Calculated properties

With GGA-PBEsol, we obtain for HfSn₂ in Cmcm, no. 63 a cell volume per atom of 22.1 Å^3/atom.
With PET-MAD-S 1.6 (machine-learned potential), we obtain for FrBr2 in C2/m a Hill-averaged shear modulus GH of 6.43 GPa, a Young's modulus (Voigt–Reuss–Hill average) of 16.85 GPa, an isotropic Poisson ratio (VRH) of 0.309, a longitudinal sound velocity vl (polycrystalline) of 2.189 km/s, a transverse wave speed cT in a polycrystalline solid of 1.150 km/s and a θD from elastic constants of 108.8 K.
With r²SCAN, we obtain for N₂W in P6̄m2, no. 187 (biaxially strained by +2.4% in the (101̄0) plane) a c-axis length of 3.986 Å, a density of 11.92 g/cm³, a mean distance to the closest neighbouring atom of 1.662 Å, a shortest W–X distance (X in the first shell) of 2.090 Å, a longest W–neighbour distance in the first coordination sphere of 2.124 Å and an out-of-plane strain normal to (101̄0) of -1.430 %. Experiment gives unstrained N2W (phase not stated) a density of 7.7 g/cm³ (298 K).
With r²SCAN, we obtain for Hf₂MoNb₃ in Cmmm, no. 65 a mean density of states in a window of roughly ±0.4 eV centred on EF of 1.072 states/eV per atom, a highest zone-center phonon frequency of the computed cell of 211.2 cm^-1 and an alloy formation enthalpy from the Cmmm parent compounds Hf₅Mo and Nb₅Mo of 44.12 meV atom⁻¹.
Calculations on B₂Sc in P6/mmm, no. 191 (cell parameters taken from AlB₂) with GGA-PBEsol yield a θD from elastic constants of 1292 K. In experiments on unstrained B2Sc (AlB2 type, P6/mmm), the Debye temperature is 1020 K.
Calculations on CsErS₂ in R3̄m, no. 166 with GGA-PBEsol yield a cell volume per atom of 27.7 Å^3/atom.
With GGA-PBEsol, we obtain for Cs₂H₆Pd in Fm3̄m, no. 225 a cell volume per atom of 19.4 Å^3/atom.
Calculations on CuHLi in P4/mmm, no. 123 (cell parameters taken from LiPdH) with LDA (VWN) yield a mean density of states in a window of roughly ±0.2 eV centred on EF of 0.240 states/eV per atom and an average electron speed at the Fermi level of 8.489 10⁵ m/s.
With AM05, we obtain for CoCuGaZn in F4̄3m, no. 216 a mean density of states in a window of roughly ±0.2 eV centred on EF of 0.603 states/eV per atom, an average electron speed at the Fermi level of 5.015 10⁵ m/s, a spin polarisation of the electronic states near the Fermi level of -8.32 % and a largest single-site spin moment (m_max) of 0.200 μ_B.
Calculations on B₄Cr in Immm, no. 71 with GGA-PBEsol yield a calculated bandgap energy of 0.00 eV.
With HSE, we obtain for HgS₂Se₂Zn₃ in Pm, no. 6 a shortest Zn–X distance (X in the first shell) of 2.339 Å and a longest Zn–neighbour distance in the first coordination sphere of 2.496 Å.
With LDA, we obtain for Cd₃Pt in P4/mmm, no. 123 (remark: doubtful) an average electron speed at the Fermi level of 8.783 10⁵ m/s.
Calculations on In₅N₂PSb₂ in C2/m, no. 12 with r²SCAN (remark: doubtful: it relaxed to a cell whose proportions differ from the given one's by over 8%) yield a mean density of states in a window of roughly ±0.2 eV centred on EF of 0.244 states/eV per atom.
Calculations on Ca4Pd4MgZn in C2/m with GGA-PBEsol yield an incompressibility of 65 GPa.
Calculations on Ba₂CaSb₂ in P3̄m1, no. 164 with LDA (remark: doubtful: the gap is so narrow that the bands may be inverted) yield a CBM effective mass of 0.39 mₑ.
Calculations on In2GaAl2N5 in Imm2 with evGW@r2SCAN yield a calculated bandgap energy of 2.35 eV.
With rVV10, we obtain for ordered PtS₀.₇₅Se₁.₂₅ in P3m1, no. 156 (biaxially strained by +2% in the (0001) plane) a cell volume per atom of 20.8 Å^3/atom.
With LDA, we obtain for ordered Cs₀.₇₅Rb₀.₂₅Au in Pm3̄m, no. 221 a formation energy per atom of -0.09 eV/atom.
Calculations on CdZn4Se5 in R3m (-1.5% biaxial strain in the (0001) plane) with GGA-PBEsol yield an E_strain of 3.908 meV atom⁻¹ and a direction-averaged in-plane stress σip (positive for tension) of -1.811 GPa.
Calculations on Sr6Cu2AuBi3 in Immm with HSE (remark: without LO-TO splitting) yield an ω_max(Γ) of 127 cm^-1.
With GGA-PBEsol, we obtain for PbSnTe₂ in R3̄m, no. 166 a softest optical mode frequency at q = 0 (negative if unstable) of 36.84 cm^-1, an average lattice thermal conductivity at 300 K of 1.895 W/mK, a lattice thermal conductivity κL along c at 300 K of 1.965 W/mK and a Tr(κL)/3 at 300 K with zero isotopic mass variance of 1.905 W/mK. In the lab, Pb0.5Sn0.5Te (alloy, Fm-3m) shows a thermal conductivity of 0.77 W/(m K) (295 K, less the electrons' part).
With GGA-PBEsol, we obtain for alpha-SSn in Pnma, no. 62 (+3% (100) biaxial strain, out-of-plane dimension fixed) (remark: doubtful: it relaxed to a cell whose proportions differ from the given one's by over 8%) an E_strain of 11.55 meV atom⁻¹ and a direction-averaged in-plane stress σip (positive for tension) of 2.615 GPa.
With r²SCAN, we obtain for AuFSSr in P4/nmm, no. 129 a mh* (harmonic average over directions) of 0.799 mₑ.
Calculations on BaSrMgMoO6 in F-43m (at 5 GPa) with r²SCAN (remark: without LO-TO splitting) yield an ω_max(Γ) of 837 cm^-1.
With MACE-MPA-0 (machine-learned potential), we obtain for Ir₂MoTi₃ in Cmmm, no. 65 (+1% (001) biaxial strain, out-of-plane dimension fixed) (remark: without LO-TO splitting) an ω_max(Γ) of 235 cm^-1.
With DD-PBE0, we obtain for Al₂O₅Zr in Cmcm, no. 63 a calculated bandgap energy of 7.63 eV.
Calculations on BeCd₄Te₅ in Imm2, no. 44 with HSE yield a calculated min. direct gap of 1.808 eV.
With AFQMC, we obtain for cubic SrF2 in Fm-3m an E_coh per atom of 5.371 eV/atom. Experiment gives it a cohesive energy of 5.3 eV per atom.
Calculations on Al₂CF₂ in P3̄m1, no. 164 with GGA-PBEsol yield a softest optical mode frequency at q = 0 (negative if unstable) of 105.0 cm^-1.
With PET-OMAD-S (machine-learned potential), we obtain for CuGeAsTe in R3m an incompressibility of 61 GPa.
Calculations on InO₈Sc₃Zn₂ in R3̄m, no. 166 with r2SCAN+D3(BJ)-ATM yield a CBM effective mass of 0.37 mₑ.
Calculations on ZnScGaSe2STe in P1 with GGA-PBEsol yield an incompressibility of 28 GPa.